Simulation summary

Within r2SCAN+D3(BJ), a nanosheet of MoWSSe<sub>3</sub> (Cm, No. 8) (2 layers) is found to have a valence band maximum below the vacuum level of 5.54 eV. Within PBE0@PBE, the (10-11) surface of ilmenite NaSbO3 (R-3) (9.0 Å film) is found to have a valence band maximum below the vacuum level of 8.04 eV. Within GGA-PBEsol, gamma-cuprous bromide(110) (F-43m, No. 216) (4.0 Å film) is found to have a valence band maximum below the vacuum level of 4.66 eV. Within GGA-PBE, the (001) surface of TiO2 (Pnma) (13.6 Å film) is found to have a valence band maximum below the vacuum level of 6.58 eV. When TiO2 (P42/mnm) is measured, the ionisation energy is 7.36 eV (single crystal, (001) face, photoelectron spectroscopy). The (110) surface of stishovite (SiO2) (P42/mnm) (11.9 Å film) was studied in GGA-PBEsol, where its valence band maximum below the vacuum level equals 7.99 eV. Experimentally, SiO2 (amorphous) has an ionisation energy of 9.4 eV. Within LDA, AlInN<sub>2</sub>(110) (I-42d, No. 122) (9.9 Å film) is found to have a valence band maximum below the vacuum level of 5.59 eV. GaInO<sub>3</sub>(0001) (R-3, No. 148) (14.1 Å film) was studied in PBE+D3, where its valence band maximum below the vacuum level equals 6.25 eV. Within PBE0@PBE, CuPt-type GaInP<sub>2</sub>(11-20) (8.0 Å film) is found to have a valence band maximum below the vacuum level of 6.05 eV. Within HSE, a sheet of Na2ReI6 is found to have a valence band maximum below the vacuum level of 7.01 eV. SnPbSeTe(11-20) (R3m, No. 160) (6.6 Å film) was studied in HSEsol, where its valence band maximum below the vacuum level equals 4.67 eV. Within GGA-PBEsol, the Sb<sub>Te</sub> defect in a sheet of indium monotelluride (InTe) (1 in 18) is found to have a valence band maximum below the vacuum level of 5.07 eV. A nanosheet of Sn<sub>2</sub>TiS<sub>3</sub>Se<sub>3</sub> (R3, No. 146) (3 layers) was studied in r2SCAN+D3(BJ) (remark: doubtful), where its valence band maximum below the vacuum level equals 6.36 eV.